DFT results

We ran PET-OMAD-S (machine-learned potential) on ZnMg7 [P-6m2] and found that its isotropic shear modulus μ (Hill approximation) is 19.81 GPa, its aggregate Young's modulus Y (VRH) is 50.77 GPa, its mixing enthalpy (reference states: Mg and Zn, both in space group P63/mmc) is 2.542 meV atom⁻¹, its νH is 0.281, its aggregate compressional wave velocity VP is 5.295 km/s and its transverse sound velocity vt of the polycrystalline aggregate is 2.921 km/s.

We ran DFT-PBEsol on an As_Sn center (site 4 of 6) in SiSn [P3m1] (1 out of 18) (remark: doubtful) and found that its density of states within about 0.4 eV of the Fermi energy is 0.192 states/eV per atom.

When LiNaO [Pnma] is calculated with DFT-PBEsol, the cell volume per atom is 9.9 Å^3/atom.

When a (100)-oriented surface of CuNiCo [I4mm] (d_slab = 3.7 Å) is calculated with DFT-PBEsol, the mean nearest-neighbor separation is 2.327 Å, the distance between the top and bottom atomic planes of the slab is 2.494 Å and the min. internuclear distance is 2.120 Å.

When a (100)-oriented surface of MoWSi4 [C2/m] (d_slab = 7.9 Å) is calculated with WC, the electron work function is 4.49 eV.

When MoZrP2 [P-6m2] is calculated with PET-OMAD-S (machine-learned potential), the cell volume per atom is 15.9 Å^3/atom.

When PtMg2Si [P6_3/mmc] is calculated with PET-OMat-S (machine-learned potential), the cell volume per atom is 17.2 Å^3/atom. Experiment gives it a volume of 16.73 Å³/atom (diffraction).

When a (0001)-oriented surface of SnMn3 [P6_3/mmc] (d_slab = 8.5 Å) is calculated with DFT-PBEsol, the net magnetic moment μ is 1.62 μB per atom.

When Ag [C2/m] is calculated with DFT-PBE, the density of states within about 0.4 eV of the Fermi energy is 0.273 states/eV per atom.

When a (11-20)-oriented surface of ZnGaInO4 [R3m] (d_slab = 5.0 Å) is calculated with DFT (LDA) (remark: doubtful: it includes the strain energy of another functional's geometry), the surface energy per unit area is 1.52 J/m2.

When a free-standing 2D crystal of HfTaSe4 [P2/m] (2-layer) is calculated with PBE+D3(BJ), the density of states within about 0.2 eV of the Fermi energy is 0.359 states/eV per atom.

We ran DFT-PBE on a Sc_Ti center in TaTiSi4 [C2] (1 out of 5) (remark: doubtful: it includes the strain energy of another functional's geometry) and found that its ΔE_sub is -0.06 eV.

When a free-standing 2D crystal of Bi3SbSeTe5 [Cm] (2-layer) is calculated with HSEsol (remark: doubtful), the IP is 5.55 eV.

When a (110)-oriented surface of NiPdSi2 [Pmm2] (d_slab = 9.1 Å) is calculated with DFT-PBEsol, the density of states within about 0.2 eV of the Fermi energy is 0.257 states/eV per atom.

When the (010) surface of Ga2Al3P5 [Cm] (3.9 Å film) is calculated with DFT-r2SCAN, the IP is 6.14 eV.

We ran DFT-PBE on a Sb_As^{0} center in In3AsSb2 [Cm] (supercell size: 30 atoms) and found that its average outward displacement of the defect's nearest neighbors is 0.139 Å and its max. displacement of host atoms is 0.146 Å.

We ran PET-OMAD-S (machine-learned potential) on the (11-20) surface of NbSiC2 [P63mc] (6.4 Å film) and found that its surface energy per unit area is 1.87 J/m2.

We ran DFT-PBE on a (100)-oriented surface of Al2CuCo [Pmn2_1] (d_slab = 4.1 Å) and found that its density of states within about 0.2 eV of the Fermi energy is 0.633 states/eV per atom.

When the (11-20) surface of CdHgSe2 [P3m1] (4.4 Å film) is calculated with DFT-PBE, the IP is 5.71 eV.

We ran DFT-PBE on a (100)-oriented surface of MoNb [Cmmm] (d_slab = 6.5 Å) and found that its mean nearest-neighbor separation is 2.648 Å, its distance between the top and bottom atomic planes of the slab is 4.753 Å and its min. internuclear distance is 2.627 Å.

When CsRbH2 [P4/mmm] is calculated with PBE+D3, the cell volume per atom is 29.8 Å^3/atom.

We ran DFT (LDA) on a Pb_S^{0} center in galena (PbS) (supercell size: 54 atoms) (remark: doubtful: the moment doesn't fit the electron count, so bands are partly filled on this k-mesh) and found that its net μ_spin per cell is 0.977 μ_B and its maximum local spin moment is 0.485 μ_B.

When a Va_As^{0} center in MnLiAs [P4/nmm] (24-site supercell, all Δμ = 0 relative to the elemental phases) is calculated with DFT-PBEsol (remark: not the ground state), the formation enthalpy is 3.31 eV.

When NiPtSi2 [Pmc2_1] is calculated with SCAN, the density of states within about 0.4 eV of the Fermi energy is 0.276 states/eV per atom.